First-principles data

1. VTlF$_{3}$ in Pm$\bar{3}$m: mTASK largest spin moment on one atom 2.816 μB
2. NaCeSe$_{2}$ in R$\bar{3}$m: MVS largest spin moment on one atom 1.106 μB
3. Cs$_{2}$MoOF$_{5}$ in I4mm, -3.6% biaxial strain in the (001) plane: PBEsol0 largest spin moment on one atom 0.524 μB, energy relative to the unstrained cell 4.221 meV/atom, mean in-plane stress, positive in tension -0.938 GPa
4. Ba$_{2}$IrBiO$_{6}$ in P$\bar{1}$: HSEsol largest spin moment on one atom 1.023 μB
5. MnBeZn$_{2}$O$_{4}$ in I$\bar{4}$2m: PBEsol+SOC largest spin moment on one atom 4.317 μB, largest orbital moment on one atom, in size 0.001 μB
6. NaVCl$_{3}$ in P6$_{3}$/mmc: hybrid DFT (HSE06) (remark: not the ground state) largest spin moment on one atom 2.627 μB
7. MnGa2Se4 in I-4, -2.4% biaxial strain in the (001) plane: DFT (r2SCAN) largest spin moment on one atom 4.407 μB, energy relative to the unstrained cell 4.437 meV/atom, mean in-plane stress, positive in tension -1.221 GPa; vs experimental value: unstrained MnGa2Se4 (I-4): ordered moment = 4.8 μB (for Mn, neutron powder diffraction at 4.2 and 3 K)
8. CrBiO$_{4}$ in C2/c: PBEsol+SOC largest spin moment on one atom 0.870 μB, largest orbital moment on one atom, in size 0.016 μB
9. MoVS$_{2}$Se$_{2}$ in P3m1, at 1 GPa: HSE06+D3(BJ) largest spin moment on one atom 1.054 μB
10. ZnCrF$_{6}$ in R$\bar{3}$: LDA+U largest spin moment on one atom 1.942 μB
11. ilmenite NiTiO3 in R-3, -1.5% uniaxial strain along [0001]: SCAN+rVV10 (remark: not the ground state) largest spin moment on one atom 1.661 μB; vs experimental value: unstrained NiTiO3 (R-3): ordered moment = 2.25 μB (powder, for Ni, neutron diffraction)
12. Na$_{2}$TiCrS$_{4}$ in P2/m: r2SCAN+SOC largest spin moment on one atom 3.195 μB, largest orbital moment on one atom, in size 0.019 μB